Computed values

When Zn4O(AsO4)2 (P21/c) is measured, the volume is 11.88 Å³/atom (diffraction). When Zn$_4$O(AsO$_4$)$_2$ (P2$_1$/c, No. 14) is calculated with r2SCAN, the cell volume per atom is 11.9 Å3/atom.

When Sc$_3$S$_4$ (C2/m, No. 12) is calculated with r2SCAN, the minimum Sc–S interatomic distance is 2.54 Å.

When ScZn2Ga3 (Cmmm) is calculated with r2SCAN, the N(E$_F$) is 0.30 per eV per atom.

When NbB$_5$O$_{10}$ (P2$_1$/c, No. 14) is calculated with r²SCAN shifted to the HSE06 gap, the refractive index n for 589 nm light polarised at 22° to the c axis is 1.62, the 589 nm refractive index along an indicatrix axis inclined at 20° to a is 1.65 and the RI at 589 nm (along b) is 1.69.

We ran r²SCAN+U+rVV10 on LiMn$_3$Al$_2$O$_6$(OH)$_6$ (C2/m, No. 12) and found that its principal EFG component V$_{zz}$ at the Li site is -0.028 ×10²¹ V/m², its asymmetry parameter of the electric field gradient at Li is 0.29, its magnitude of the Li quadrupole coupling constant is 0.027 MHz, its max. NQR freq. (Li) is 0.014 MHz, its principal EFG component V$_{zz}$ at the Al site is 0.44 ×10²¹ V/m² and its asymmetry parameter of the electric field gradient at Al is 0.17.

We ran r2SCAN on Li$_2$BeSiO$_4$ (C222$_1$, No. 20) and found that its electron effective mass along [010] is 0.58 m0, its electron effective mass m$_e$* along the c direction is 0.58 m0 and its conduction-band effective mass along a is 0.59 m0.

We ran r2SCAN on Zr4Cu2S (C2/m) and found that its imaginary part of the dielectric constant due to interband transitions at 3 eV is 11 and its imaginary part of the dielectric constant due to interband transitions at 5 eV is 7.5.

We ran r2SCAN on Ca$_5$YAu$_6$ (Immm, No. 71) and found that its unscreened Drude plasma frequency ħω_p is 5.49 eV, its lowest of the three principal unscreened plasma energies is 4.87 eV, its lowest plasmon energy is 10.96 eV, its LSPR quality factor −ε′/ε″ (λ = 633 nm) is 1.6, its solar absorptance at zero transmittance is 30 % and its daylight transmittance of a 10 nm film is 62 %.